Calculated properties

ordered Cs0.5K0.5SbS2 (space group No. 5) / r2SCAN+rVV10 / density: 3.46 g cm⁻³ / signed distance to the hull of all other phases (positive above): 38 meV/atom / cohesive energy (E_coh): 3.29 eV atom⁻¹
PtTiO4 (space group I41md), temperature: 300, mass of: Ti, mass: 195.1 / Boltzmann equation in r2SCAN+U, with Ti's mass set to 195.1 / coherence fraction κC/κL at room temperature (r2SCAN+U, BTE, one element's mass changed): 2.86 % / τ_4ph⁻¹/τ_tot⁻¹ of heat-carrying modes (300 K, BTE, r²SCAN+U, modified mass for one element): 5.9 % / phonon mean free path at 50% cumulative lattice thermal conductivity at room temperature (BTE, r2SCAN+U, one element's mass changed): 59.9 nm / lattice thermal conductivity along the a axis at room temperature from the Boltzmann transport equation using r²SCAN+U, with the mass of one element altered: 11.01 W m-1 K-1 / κ_lat,b(300 K) from r²SCAN+U BTE calculations with the mass of one atomic species changed: 11.01 W m-1 K-1 / c-axis lattice thermal conductivity at room temperature from the Boltzmann transport equation in r2SCAN+U with the atomic mass of one element modified: 13.77 W m-1 K-1
calcium tungsten oxide (space group No. 141) / r2SCAN0 / computed Eg (direct): 7.25 eV / density: 5.36 g cm⁻³ / signed distance to the hull of all other phases (positive above): 59 meV/atom; vs measured: CaWO4 (scheelite, I41/a): density = 6.1 g/cm³ (specific gravity)
RuOs3Al12 (space group No. 38) / HSE / computed Eg (direct): 1.37 eV / density: 5.94 g cm⁻³ / signed distance to the hull of all other phases (positive above): 32 meV/atom
half-Heusler LuNiSb (space group No. 216) / r²SCAN / shear modulus G: 69 GPa / tensile modulus: 169 GPa
V3W(10-11) surface (space group No. 166) / GGA-PBEsol / workfunction: 4.43 eV
V3AlC2 (space group No. 194) / r²SCAN / shear modulus G: 163 GPa / tensile modulus: 389 GPa
rock-salt BaO (space group Fm-3m) / r²SCAN / formation energy per atom: -2.77 eV atom⁻¹; vs measured: formation enthalpy = -548 kJ/mol, or -2.84 eV/atom (quoted experimental value)
HfCu (space group P4/nmm) / r²SCAN / atomic volume: 16.7 Å^3/atom
Mg2AlTi9N12 (space group No. 160) / r²SCAN / bulk elastic modulus: 255 GPa
Pt5SbTe2 (space group No. 139) / r2SCAN+D4 / bulk elastic modulus: 66 GPa
Zr3BeB5 (space group No. 187) / r²SCAN / formation energy per atom: -0.90 eV atom⁻¹